{"compound": "trigonal Mo3NbS6Se2", "space_group": "P3m1", "method": "r²SCAN+D3(BJ)-ATM", "remark": "doubtful: it includes the strain energy of another functional's geometry", "energy of formation [eV/atom]": -1.02}
{"compound": "ZnGeN2", "space_group": "R3m", "method": "GGA-PBE", "remark": "without LO-TO splitting", "top optical phonon [cm-1]": 741, "expt.": "ZnGeN2 (Pna21): highest zone-centre phonon 785.9 cm⁻¹ (single crystal, polarized micro-Raman)"}
{"compound": "GeSn5", "space_group": "P3m1", "system": "-4.5% uniaxial strain along [0001]", "method": "LAK", "density of states within about 0.2 eV of the Fermi level [states/eV per atom]": 0.067}
{"compound": "rhombohedral mercury magnesium selenide (HgMgSe2)", "space_group": "R3m", "method": "r²SCAN+rVV10", "theoretical band gap [eV]": 0.60}
{"compound": "tetragonal gold(I) bromide", "space_group": "P4_2/ncm", "method": "PBE+D3(BJ)", "volume [Å³/atom]": 27.6, "expt.": "volume 28.02 Å³/atom (diffraction)"}
{"compound": "Fe3AlSi", "space_group": "Pm-3m", "method": "PET-OMat-S (machine-learned potential)", "energy of formation [eV/atom]": 0.47}
{"compound": "cubic neodymium manganite", "space_group": "Pm-3m", "method": "MACE-MPA-0 (machine-learned potential)", "remark": "not the ground state", "bulk modulus [GPa]": 183}
{"compound": "Na3Ag2", "space_group": "P4/mmm", "system": "at 2 GPa", "method": "GGA-PBEsol", "density of states within about 0.2 eV of the Fermi level [states/eV per atom]": 0.272}
{"compound": "hexagonal hafnium molybdenum nitride (HfMoN2)", "space_group": "P-6m2", "method": "MACE-MPA-0 (machine-learned potential)", "shear modulus (Hill average) [GPa]": 125.4, "Young's modulus (Hill average) [GPa]": 327.3, "elastic constant C11 [GPa]": 432.1, "elastic constant C12 [GPa]": 180.4, "elastic constant C13 [GPa]": 178.2, "elastic constant C33 [GPa]": 611.1}
{"compound": "hafnium zirconium sulfide (Hf2ZrS6)", "system": "ultrathin sheet, -2% in-plane biaxial strain", "method": "GGA-PBEsol", "mean distance to the nearest neighbour [Å]": 2.514, "height between the outermost atoms [Å]": 2.967, "shortest distance from Zr to its first shell of neighbours [Å]": 2.531, "longest distance from Zr to its first shell of neighbours [Å]": 2.536}
{"compound": "hexagonal niobium tin selenide (NbSn3Se8)", "space_group": "P-6m2", "system": "constrained to the NbMo3Se8 lattice", "method": "rev-vdW-DF2", "density of states within about 0.4 eV of the Fermi level [states/eV per atom]": 0.674}
{"compound": "HfTiSi4", "space_group": "Amm2", "method": "GGA-PBEsol", "lattice constant a [Å]": 3.601, "lattice constant b [Å]": 3.589, "lattice constant c [Å]": 13.93, "density [g/cm³]": 6.248, "mean distance to the nearest neighbour [Å]": 2.524}
{"compound": "rhombohedral lithium tantalum niobium oxide (Li2TaNbO6)", "space_group": "R3", "system": "(0001)-plane biaxial strain: +1.2%", "method": "GGA-PBE", "strain normal to the (0001) plane [%]": -0.659}
{"compound": "rhombohedral Mg5S3Se2", "space_group": "R3m", "method": "GGA-PBEsol", "mean electron mass [m_e]": 0.23}
{"compound": "oxyvanite (trivanadium pentoxide)", "system": "ε_biax = -3% in the (001) plane, all other strains zero", "method": "GGA-PBEsol", "remark": "doubtful", "energy relative to the unstrained cell [meV/atom]": 24.03}
{"compound": "trigonal NbSi7C4Ge4", "space_group": "P3m1", "method": "rev-vdW-DF2", "density [g/cm³]": 4.372, "mean distance to the nearest neighbour [Å]": 2.127, "lattice constant a [Å]": 3.035, "lattice constant c [Å]": 29.89, "mean distance from the Nb site to its 10 nearest neighbours [Å]": 2.904}